Calculated properties

LiVO3 [Cc] / HSE06 / calculated least direct gap: 4.68 eV; vs expt.: LiVO3 (C2/c): band gap 3.1 eV (powder, 295 K, diffuse reflectance)
Mn2HF3 [P21/c] / r²SCAN+U / density: 3.69 g/cm³
AgIn5Te8 [P-42m] / perturbation theory (r²SCAN) / electronic permittivity, as AMSET was given it: 9.4
MgLa3Sb5 [P63/mcm], (10-10) slab / r2SCAN / work function: 3.8 eV
Al2Mg3B8O [R-3m], spin-orbit: if heavy / r2SCAN / phonon-limited resistivity at 300 K along the best direction in r2SCAN, with any correction for spin-orbit coupling: 3.58 μΩ cm / ratio of the highest to the lowest resistivity by direction in r2SCAN, with any correction for spin-orbit coupling: 379.81 / phonon-limited resistivity at 77 K by Ziman's formula: 0.10 μΩ cm / rise of the phonon-limited resistivity with temperature at 300 K in r2SCAN, with any correction for spin-orbit coupling: 0.620 % per K / Drude lifetime of the electrons at 300 K in r2SCAN, with any correction for spin-orbit coupling: 47.3 fs / plasma energy in r2SCAN, with any correction for spin-orbit coupling: 4.39 eV
Al6OsFe8Si9 [P-1], temperature: 600 / Boltzmann equation in r²SCAN / mean width of the phonons, as a share of their frequency, at 600 K by the Boltzmann equation in r2SCAN: 1.81 % / share of the lattice thermal conductivity that is tunnelling between modes at 600 K by the Boltzmann equation in r2SCAN: 20.58 %
Al4MgSrC4 [P2/m], wavelength: 405, thickness: 400, diameter: 20, bias: 0.8, gap: HSE06, bands: semilocal, shift: 0.15 / a photodiode's simulation (drift-diffusion from r²SCAN and HSE06, with an input set by hand) (remark: with an input set by hand) / photodiode bandwidth: 12.34 GHz / quantum efficiency at 405 nm: 74 % / bandwidth-efficiency product: 9.17 GHz / saturation current density: 6251.4 A/cm²
Al2Li15N2 [P3m1] / r2SCAN / net magnetic moment: 0.0 μB/atom
Mg13Se7S6 [R-3], temperature: 300 / HSE06 / lattice thermal conductivity along c at 300 K by the Boltzmann equation in HSE06: 2.90 W/(m K)
NbHf2CoS6 [R-3], wavelength: 633, thickness: 10 / r2SCAN / reflectance at 633 nm: 34 % / plasmonic quality −ε1/ε2 at 633 nm: 0.00 / lightness L*: 63 / redness a*: 0.00 / yellowness b*: 5 / chroma C*: 5
Nb2TiC3 [I41/amd] / r2SCAN / volume: 11 Å³/atom
Al2ZnGeN4 [Pmn21] / evGW0 / calculated band gap: 5.1 eV